DFT results

| Formula | Symmetry | System | Method | Remark | Result | experiment |
|---|---|---|---|---|---|---|
| orthorhombic Cd4Zn3S7 | Imm2, No. 44 | point defect Se_{S} (site 1 of 7), 7.14% Se doping | HSE06 | - | theoretical largest energy gap near the Fermi level 2.296 eV; theoretical energy of the lowest unoccupied state relative to the highest occupied state 2.296 eV | - |
| monoclinic Mg2Cd4SSe5 | Pm, No. 6 | point defect V_{Se} (q = 0) (site 3 of 5), supercell of 48 atoms | r2SCAN | - | theoretical largest energy gap near the Fermi level 1.976 eV; theoretical energy of the lowest unoccupied state relative to the highest occupied state 1.976 eV | - |
| gamma-GaSe | R3m | In substituting for Se (site 2 of 2), 1 in 14 | HSE06+D3(BJ) | - | theoretical largest energy gap near the Fermi level 0.328 eV; theoretical energy of the lowest unoccupied state relative to the highest occupied state 0.000 eV; net spin magnetic moment per cell 1 Bohr magnetons; maximum site-projected spin moment 0.163 Bohr magnetons | undoped GaSe (R3m): band gap = 2.0 eV |
| monoclinic SrRuP2O8 | C2/m, No. 12 | point defect Si_{P}, 1/6 substitution | HSE06 | doubtful | theoretical largest energy gap near the Fermi level 0.841 eV | - |
| trigonal AlBNP | P3m1, No. 156 | point defect Si_{B}, 1/9 substitution | HSE06 | - | theoretical largest energy gap near the Fermi level 1.910 eV; theoretical energy of the lowest unoccupied state relative to the highest occupied state 0.000 eV | - |
| orthorhombic AgBiSBr2 | Cmcm, No. 63 | point defect V_{Ag} (q = 0), supercell of 30 atoms | B3LYP | doubtful: the k-mesh, or the interpolation on it, may be too coarse | theoretical largest energy gap near the Fermi level 1.205 eV | - |
| trigonal HgZn5Se3Te3 | P3m1, No. 156 | - | DD-RSH-CAM | - | theoretical largest energy gap near the Fermi level 1.537 eV; theoretical energy of the lowest unoccupied state relative to the highest occupied state 1.537 eV | - |
| monoclinic In2Al2AsSb3 | Pm, No. 6 | point defect As_{Al} (q = 0) (next to 1 As and 3 Sb), supercell of 32 atoms | HSE06 | - | theoretical largest energy gap near the Fermi level 0.325 eV; theoretical energy of the lowest unoccupied state relative to the highest occupied state 0.325 eV | - |
| A-site-ordered perovskite YMn3Al4O12 | - | point defect Ni_{Mn}, 1/6 substitution | HSE06 | not the ground state; doubtful | theoretical largest energy gap near the Fermi level 2.763 eV | - |
| tetragonal ZrOTe | P4/nmm, No. 129 | point defect Se_{Te}, 1/8 substitution | PBEsol | - | theoretical largest energy gap near the Fermi level 0.562 eV; theoretical energy of the lowest unoccupied state relative to the highest occupied state 0.562 eV | - |
| triclinic CsSnGaF6 | P1, No. 1 | - | HISS | - | theoretical largest energy gap near the Fermi level 6.069 eV; theoretical energy of the lowest unoccupied state relative to the highest occupied state 6.069 eV | - |
| α-quartz SiO2 | P3_221, No. 154 | point defect Au_{Si}, 16.7% Au doping | AK13 | - | theoretical largest energy gap near the Fermi level 3.981 eV; theoretical energy of the lowest unoccupied state relative to the highest occupied state 0.253 eV | undoped SiO2 (α-quartz, P3121): band gap = 8.9 eV |